orthorhombic ScSbS3 (Pnma, #62), (0 0 1) surface
functional: r2SCAN meta-GGA
surface energy: 0.1 J/m²

VNiAl (P4mm), (001) surface, slab: large
functional: BEEF-vdW, on RPBE's structures
adsorption energy of OH by BEEF-vdW: -1.21 eV

tetragonal Hf2ZrGe2 (P4/mbm, #127)
functional: r2SCAN meta-GGA
shear modulus: 89 GPa
Young's modulus: 220 GPa

monoclinic Cs6Cr2O7 (P21/c, #14)
functional: r2SCAN, under hydrostatic pressure
bulk modulus under hydrostatic pressure: 33 GPa

rhombohedral CdGa4As4S (R3m, #160), neutral vacant sulfur site (Va_S)
functional: r2SCAN+rVV10
change of the net moment by a vacancy: 0.00 μB

trigonal CrSe2 (chromium diselenide) (P-3m1, #164)
functional: optB88-vdW
volume: 20 Å³ per atom

orthorhombic ScNiSi (Pnma, #62)
functional: r2SCAN meta-GGA
formation energy: -0.9 eV per atom

orthorhombic Ca3AsN, (1 0 0) surface
functional: r2SCAN meta-GGA
surface energy: 0.9 J/m²

trigonal MnSb2O6 (manganese(II) antimonate) (P321, #150)
functional: HSE06 hybrid DFT
largest atomic moment: 4.24 μB
magnetisation: 0.00 T
lead of parallel spins over the best other order: -4 meV per magnetic atom
experiment: ordered moment = 4.12 μB (for Mn, 6 K, neutron powder diffraction), saturation moment per atom = 0.5444 μB (trigonal chiral layered, powder, in a saturating field, 2.4 K, pulsed-field magnetisation)

orthorhombic LaRuIn2 (Cmcm, #63)
functional: r2SCAN meta-GGA
volume: 23 Å³ per atom

tetragonal TbNi2Zn9 (I41/amd, #141), (2 1 0) surface
functional: the study of adsorption in HSE06+D4 (starting from r2SCAN's structures)
adsorption energy of OH by HSE06+D4: -1.64 eV
adsorption energy of Cl by HSE06+D4: -2.43 eV
adsorption energy of Cl less that of OH by HSE06+D4: -0.79 eV

orthorhombic NbNiSi (Pnma, #62)
functional: r2SCAN meta-GGA
bulk modulus: 222 GPa

tetragonal Ba16Zr7RuO32 (P4/mmm, #123)
functional: r2SCAN0
density: 6.19 g/cm³
energy above competing phases: -4 meV/atom

trigonal Cu4ZnAl5 (P-3m1, #164), (11-20) surface
functional: r2SCAN meta-GGA
work function: 4.7 eV

rhombohedral MgVO2 (R-3m, #166)
functional: HSE06 hybrid DFT
volume: 10 Å³ per atom

ScZrN (P-6m2)
functional: r2SCAN meta-GGA
formation energy: -1.4 eV per atom